Simulation summary

La2Ni2In in Pbam
functional: r²SCAN
calculated energy gap: 0.00 eV
experiment: La2Ni2In (tetragonal Mo2FeB2 type, P4/mbm): band gap = 0 eV (metallic, no gap)

Ca4CuGa3 in Pmm2, no. 25
functional: r²SCANh
formation energy from the elements: -0.41 eV per atom

CdO6PdTe in P-31c, no. 163
functional: r²SCAN+rVV10
net spin moment: 0.00 μ_B/atom

Pt9SbSc2 in P4/mmm, no. 123
functional: r²SCAN+rVV10
formation energy from the elements: -0.82 eV per atom

(111) LaPt2Si2 surface in P4/nmm, no. 129
functional: r²SCAN+rVV10
workfunction: 3.99 eV

BGa7N8 in Cm, no. 8
functional: r²SCAN+rVV10
shear modulus μ: 123 GPa
modulus of elasticity: 310 GPa

wurtzite MgTe
functional: DD-r²SCANH with spin-orbit coupling
calculated energy gap: 3.91 eV
experiment: band gap = 3.49 eV (β, wurtzite, direct)

BeTe4Zn3 in I-42m, no. 121
functional: DD-r²SCANH with spin-orbit coupling
calculated energy gap: 2.74 eV

(101) N2TaZr3 surface in Cmcm, no. 63
functional: r²SCAN
workfunction: 3.86 eV

(101) La17O36Sc6Sr surface in P1, no. 1
functional: r²SCAN
surface energy per unit area: 1.03 J/m2

AgRh2S4 in Fd-3m, no. 227
functional: HSE
calculated energy gap: 0.00 eV

Co2InY in Pmma, no. 51
functional: r²SCAN
density: 7.35 g/cm^3
ΔE vs. competing phases: 23 meV per atom
cohesion energy: 4.29 eV per atom
density of states at the Fermi level: 0.56 per eV per atom